Calculated properties

When W5Mn2B13 [P-6m2] is calculated with r²SCAN, the largest atomic magnetic moment is 1.65 Bohr magnetons, the net magnetization is 0.00 T, the spin polarization ratio at the Fermi energy (absolute value) is 0.0 % and the E(lowest non-FM order) − E(FM) is -68 meV per magnetic atom.
We ran r²SCAN on Ni2Al2O5 [C2/m] and found that its largest atomic magnetic moment is 1.57 Bohr magnetons, its net magnetization is 0.00 T and its E(lowest non-FM order) − E(FM) is -114 meV per magnetic atom.
Experiment gives FeAsO4 (P21/c) an ordered moment of 4.01 μB (for Fe, 4.2 K, time-of-flight neutron powder diffraction). When FeAsO4 (ferric arsenate) [Imma] is calculated with r2SCAN+U, the largest atomic magnetic moment is 3.99 Bohr magnetons, the net magnetization is 0.00 T and the E(lowest non-FM order) − E(FM) is -39 meV per magnetic atom.
When LiCrHfO4 [Imma] is calculated with r²SCAN, the largest atomic magnetic moment is 2.40 Bohr magnetons, the net magnetization is 0.00 T and the E(lowest non-FM order) − E(FM) is -27 meV per magnetic atom.
We ran r2SCAN+U on MnRuO3 [R-3] and found that its largest atomic magnetic moment is 3.93 Bohr magnetons, its net magnetization is 0.64 T and its E(lowest non-FM order) − E(FM) is 40 meV per magnetic atom.
We ran r²SCAN on NaMn3Fe2S6 [C2] and found that its largest atomic magnetic moment is 4.08 Bohr magnetons, its net magnetization is 0.27 T, its spin polarization ratio at the Fermi energy (absolute value) is 100 % and its E(lowest non-FM order) − E(FM) is -277 meV per magnetic atom.
When Gd2MoO6 [Ccce] is calculated with GGA-PBE, the largest atomic magnetic moment is 6.79 Bohr magnetons, the net magnetization is 0.00 T and the E(lowest non-FM order) − E(FM) is -7 meV per magnetic atom.
We ran r2SCAN+U on Ag9FeO10 [C2/m] and found that its largest atomic magnetic moment is 4.00 Bohr magnetons, its net magnetization is 0.00 T, its spin polarization ratio at the Fermi energy (absolute value) is 0.0 % and its E(lowest non-FM order) − E(FM) is -28 meV per magnetic atom.
When U3As4 (I-43d) is measured, the ordered moment is 1.82 μB (for U, neutron diffraction) and the saturation moment per atom is 0.733 μB (Th3P4 type). We ran GGA-PBE on Th3P4-type U3As4 [I-43d] and found that its largest atomic magnetic moment is 1.81 Bohr magnetons, its net magnetization is 0.46 T, its spin polarization ratio at the Fermi energy (absolute value) is 99 % and its E(lowest non-FM order) − E(FM) is 95 meV per magnetic atom.
We ran r²SCAN on La2NiCoO6 [R-3] and found that its largest atomic magnetic moment is 1.44 Bohr magnetons, its net magnetization is 0.31 T and its E(lowest non-FM order) − E(FM) is 44 meV per magnetic atom.
We ran r2SCAN+U on LiNiPt2O6 [C2/m] (remark: the magnetic order is undecided) and found that its largest atomic magnetic moment is 1.14 Bohr magnetons, its net magnetization is 0.00 T and its E(lowest non-FM order) − E(FM) is 0.0 meV per magnetic atom.
We ran r2SCAN+U on TlFe2CrO6 [R3] and found that its largest atomic magnetic moment is 3.95 Bohr magnetons, its net magnetization is 0.32 T and its E(lowest non-FM order) − E(FM) is -157 meV per magnetic atom.
When TlVF3 [P63/mmc] is calculated with r2SCAN+U, the largest atomic magnetic moment is 2.20 Bohr magnetons, the net magnetization is 0.00 T and the E(lowest non-FM order) − E(FM) is -105 meV per magnetic atom.
We ran r²SCAN on NiMoN2 [P6_3/mmc] and found that its largest atomic magnetic moment is 1.35 Bohr magnetons, its net magnetization is 0.00 T and its E(lowest non-FM order) − E(FM) is -110 meV per magnetic atom.
When NaCr2O4 [Cmcm] is calculated with r²SCAN, the largest atomic magnetic moment is 1.99 Bohr magnetons, the net magnetization is 0.00 T and the E(lowest non-FM order) − E(FM) is -11 meV per magnetic atom.
We ran GGA-PBE on Gd2MgCu [Fm-3m] and found that its largest atomic magnetic moment is 7.11 Bohr magnetons, its net magnetization is 0.00 T, its spin polarization ratio at the Fermi energy (absolute value) is 0.0 % and its E(lowest non-FM order) − E(FM) is -6 meV per magnetic atom.
When TlMnZrF7 [Cmcm] is calculated with r2SCAN+U (remark: the magnetic order is undecided), the largest atomic magnetic moment is 4.30 Bohr magnetons, the net magnetization is 0.00 T and the E(lowest non-FM order) − E(FM) is 0.0 meV per magnetic atom.
When KCrSe [P4/nmm] is calculated with r²SCAN, the largest atomic magnetic moment is 3.85 Bohr magnetons, the net magnetization is 0.00 T and the E(lowest non-FM order) − E(FM) is -388 meV per magnetic atom.
In experiments on BiFeO3 (R3c), the ordered moment is 3.75 μB (for Fe) and the saturation magnetisation is 0.01488 T (film, 298 K, weak ferromagnetism, maximum field 2387 kA/m). When BiFeO3 (bismuth ferrite) [Cc] is calculated with r2SCAN+U, the largest atomic magnetic moment is 3.77 Bohr magnetons, the net magnetization is 0.00 T and the E(lowest non-FM order) − E(FM) is -156 meV per magnetic atom.
When Cs4TcAg3P4 [P-43m] is calculated with r²SCAN, the largest atomic magnetic moment is 1.19 Bohr magnetons, the net magnetization is 0.00 T and the E(lowest non-FM order) − E(FM) is -41.7 meV per magnetic atom.
When CsBaUZrO6 [P-42_1m] is calculated with r²SCAN, the largest atomic magnetic moment is 0.91 Bohr magnetons, the net magnetization is 0.00 T and the E(lowest non-FM order) − E(FM) is -9 meV per magnetic atom.
When K2LiCrF6 [Fm-3m] is calculated with r2SCAN+rVV10, the largest atomic magnetic moment is 2.38 Bohr magnetons, the net magnetization is 0.00 T and the E(lowest non-FM order) − E(FM) is -1 meV per magnetic atom.
When CsMnCl4 [R-3] is calculated with GGA-PBE, the largest atomic magnetic moment is 3.44 Bohr magnetons, the net magnetization is 0.24 T and the E(lowest non-FM order) − E(FM) is 16 meV per magnetic atom.
When K2FeSiO4 [Pc] is calculated with r²SCAN, the largest atomic magnetic moment is 3.27 Bohr magnetons, the net magnetization is 0.00 T and the E(lowest non-FM order) − E(FM) is -1 meV per magnetic atom.